| formula | space group | system | functional | remark | result | experiment |
|---|---|---|---|---|---|---|
| PbZnSeTe | - | Tl(Pb) center in a sheet, 1 out of 9 | PBEsol | doubtful | work function φ 5.48 eV | - |
| L12 TiAl3 | Pm-3m | Mo substituting for Al, 1 in 24 | HSE06 | - | density of electronic states g(E) within roughly 0.4 eV on either side of the Fermi level 0.391 states/eV per atom | - |
| TaW4Mo4(100) surface | #139 | 9.5-Å-thick slab | r2SCAN | - | avg. NN distance rNN 2.645 Å; distance between the top and bottom atomic planes of the slab 7.765 Å; minimum nearest-neighbour distance 2.539 Å | - |
| BaSrAgSb | #216 | Pb(Sb) center, 1 out of 8 | r2SCAN+SOC | doubtful | substitution energy E_sub 1.08 eV | - |
| Rh4Co | #12 | - | EV93 | - | theoretical energy gap 0.00 eV | - |
| Ag2Cr3TaS8 | #10 | neutral v(Cr) center (site 1 of 2), relative to the pure elements, supercell of 28 atoms | HSE06 | not the ground state; doubtful: it includes the strain energy of another functional's geometry | E_form 5.69 eV | - |
| Mo4Cr5 | #139 | - | r2SCAN | - | density of electronic states g(E) within roughly 0.2 eV on either side of the Fermi level 0.613 states/eV per atom | - |
| La4As3Se | P2/c | neutral As vacancy (site 2 of 3), 32-atom cell | HSE06 | - | density of electronic states g(E) within roughly 0.4 eV on either side of the Fermi level 0.289 states/eV per atom | - |
| Cd3Hg3S5Se | P1 | In substituting for Hg (site 1 of 3), 1 in 9 | r2SCAN | - | substitution energy E_sub -0.75 eV | - |
| TaFeSi | Pnma | - | PBEsol+DMFT | - | largest long-lived d-shell local moment in the paramagnetic state 0.247 μ_B; max. instantaneous d moment 1.700 μ_B; mass enhancement m*/m 1.262 | - |
| BaCaZnBi2(100) surface | #36 | 9.5-Å-thick slab | r2SCAN | - | EA 2.93 eV | - |
| orthorhombic BiMnO3(100) surface | - | 8.4-Å-thick slab | HSE06 | - | theoretical energy gap 1.46 eV | bulk BiMnO3 (monoclinic distorted perovskite, C2/c): band gap = 0.9 eV (powder, soft X-ray emission and absorption) |